Ge2Si (space group No. 139)
functional: GFN1-xTB (tight binding)
cell volume per atom: 21.1 Å³ per atom

SnCdCa2F8 (space group No. 99)
functional: optB88-vdW
cell volume per atom: 15.3 Å³ per atom

AuSbSSe (space group No. 160)
functional: PBE+D3(BJ)
cell volume per atom: 21.8 Å³ per atom

gallium(III) antimonide
functional: optB86b-vdW
cell volume per atom: 29.2 Å³ per atom

W2Ta3C5 (space group No. 166), -1.5% (0001) biaxial strain
functional: DFT (r2SCAN)
cell volume per atom: 10.7 Å³ per atom

NbTaO5 (space group No. 6), at p = 4 GPa
functional: PET-MAD-S 1.6+D3(BJ) (machine-learned potential)
cell volume per atom: 13.4 Å³ per atom

SnZrCo2H6 (space group No. 38), nonmagnetic calculation
functional: DFT (PBE)
cell volume per atom: 8.8 Å³ per atom

CoCuSr4N4 (space group No. 12)
functional: DFT (PBEsol)
cell volume per atom: 17.6 Å³ per atom

V2K2O5F2 (space group No. 15)
functional: PBE+U
cell volume per atom: 18.2 Å³ per atom

low clinoenstatite magnesium metasilicate, +1.6% (010) biaxial strain
functional: DFT (PBEsol)
cell volume per atom: 10.7 Å³ per atom
measured: unstrained MgSiO3 (P21/c): volume 10.41 Å³/atom (diffraction)

Mo6RuNi (space group Pm-3), -4.5% uniaxial strain along [001]
functional: PET-OMat-S (machine-learned potential)
cell volume per atom: 14.6 Å³ per atom

Zn2HgBeS4 (space group No. 156)
functional: MACE-MPA-0 (machine-learned potential)
cell volume per atom: 20.2 Å³ per atom

alpha-trisilicon tetranitride (space group No. 159), +1.6% (0001) biaxial strain
functional: PET-MAD-S 1.6+D3(BJ) (machine-learned potential)
cell volume per atom: 10.6 Å³ per atom
measured: unstrained Si3N4 (P31c): volume 10.49 Å³/atom (diffraction)

NbTiO4 (space group No. 65), -1.5% [100] uniaxial strain
functional: DFT (r2SCAN)
cell volume per atom: 11.0 Å³ per atom

ordered Mg0.4Zn0.6O (space group No. 44)
functional: rigid-ion Morse (force field)
cell volume per atom: 11.8 Å³ per atom

Al2Ga3InP6 (space group No. 6), +1% [010] uniaxial strain
functional: GFN1-xTB (tight binding)
cell volume per atom: 22.6 Å³ per atom

2H-molybdenum(IV) telluride, +0.5% [11-20] uniaxial strain
functional: rev-vdW-DF2
cell volume per atom: 25.7 Å³ per atom
measured: unstrained MoTe2 (P63/mmc): volume 24.96 Å³/atom (diffraction)

wurtzite aluminium antimonide, -1% (10-10) biaxial strain
functional: DFT (PBEsol)
cell volume per atom: 28.7 Å³ per atom
measured: unstrained AlSb (F-43m): volume 28.86 Å³/atom (diffraction)

silver indium ditelluride (space group No. 166)
functional: DFT (r2SCAN)
cell volume per atom: 27.2 Å³ per atom
measured: AgInTe2 (I-42d): volume 33.02 Å³/atom (diffraction)

mercury(II) sulfate (space group No. 216)
functional: DFT (PBE)
cell volume per atom: 25.6 Å³ per atom
measured: HgSO4 (Pmn21): volume 12.65 Å³/atom (diffraction)

OsTl2Br6 (space group No. 225)
functional: DFT-LDA
cell volume per atom: 26.8 Å³ per atom

MgCdTe2 (space group P-4m2)
functional: DFT (PBE)
cell volume per atom: 35.3 Å³ per atom

titanium monoaluminide (space group No. 129)
functional: DFT-LDA
cell volume per atom: 15.6 Å³ per atom

MnHfZr (space group No. 74)
functional: DFT (PBE)
cell volume per atom: 18.5 Å³ per atom